First-principles data

crystal & space group & system & theory & remark & result & lab value \\
\hline
Ta$_{2}$Co$_{3}$Ru$_{3}$ & Fmmm, #69 & - & SevenNet-0 (machine-learned potential) & - & G$_{H}$ 52.97 GPa; Young's modulus (Voigt–Reuss–Hill average) 147.8 GPa; highest Gamma-point phonon wavenumber of the calculated cell 227.6 cm-1; TaCo$_{3}$–TaRu$_{3}$ mixing energy (Pm$\bar{3}$m endmembers as reference) 42.71 meV per atom; Hill-averaged Poisson ratio 0.395; longitudinal acoustic velocity (polycrystalline average) 4.866 km s⁻¹ & - \\
half-Heusler LuNiSb & F$\bar{4}$3m, #216 & pressure: 8 GPa & PBEsol & - & length of lattice vector a 6.053 Å; crystal density 10.65 g/cm3; average nearest-neighbor distance 2.621 Å; shortest Lu–neighbor distance in the first coordination shell 2.621 Å; longest Lu bond length in the first coordination shell 2.621 Å; volumetric change -6.240 % & LuNiSb (F-43m) at ambient pressure: a = 6.219 Å (diffraction) \\
Mg$_{4}$Zn$_{4}$Se$_{3}$S$_{5}$ & P1, #1 & - & PET-OMat-S+D3(BJ) (machine-learned potential) & - & volume per atom 22.1 A^3/atom & - \\
BSi$_{2}$P & I$\bar{4}$2d, #122 & [100] axis strained uniaxially by +2.4% & PET-MAD-S 1.6+D3(BJ) (machine-learned potential) & - & energy difference ΔE with respect to the unstrained lattice 4.441 meV per atom; uniaxial stress (+ tensile, − compressive) 3.976 GPa & - \\
Ag2ZnBr4 & I-4 & on the lattice of Ag2ZnCl4 & PBEsol & without LO-TO splitting & highest phonon wavenumber at q = 0 (without LO–TO splitting) 238 cm-1 & - \\
CeFeGe$_{3}$ & I4mm, #107 & pressure: 2.5 GPa & PET-OMat-S (machine-learned potential) & - & lowest optical phonon frequency at Γ (imaginary shown as negative) 103.7 cm-1 & - \\
cinnabar-type cadmium telluride & P3$_{1}$21, #152 & [1$\bar{1}$00] axis strained uniaxially by +0.5% & PET-MAD-S 1.6+D3(BJ) (machine-learned potential) & - & volume per atom 30.8 A^3/atom & unstrained CdTe (F-43m): volume = 34.01 Å³/atom (diffraction) \\
Li$_{5}$PS & P4/mmm, #123 & - & PET-OMat-S (machine-learned potential) & - & elastic constant C$_{44}$ 46.69 GPa; Hill-averaged Poisson ratio 0.157; longitudinal acoustic velocity (polycrystalline average) 7.288 km s⁻¹; transverse acoustic velocity v$_{T}$ in polycrystalline form 4.649 km s⁻¹; Debye temperature from elastic constants 629.3 K & - \\
Zn$_{3}$AsBrCl$_{2}$ & Pm, #6 & - & r²SCAN+rVV10 & doubtful: it includes the strain energy of another functional's geometry & ΔH$_{f}$ -0.91 eV/atom & - \\
CdInPSe & R3m, #160 & - & r²SCAN+D3(BJ)-ATM & - & m$_{e}$* 0.08 mₑ & - \\
MgPb$_{2}$S$_{3}$ & Immm, #71 & - & HSE06 & - & m$_{e}$* 0.26 mₑ & - \\
MgNbVO$_{2}$F$_{8}$ & Cm, #8 & [100] axis strained uniaxially by +3.6% & BEEF-vdW & - & energy difference ΔE with respect to the unstrained lattice 2.418 meV per atom; uniaxial stress (+ tensile, − compressive) 1.588 GPa & - \\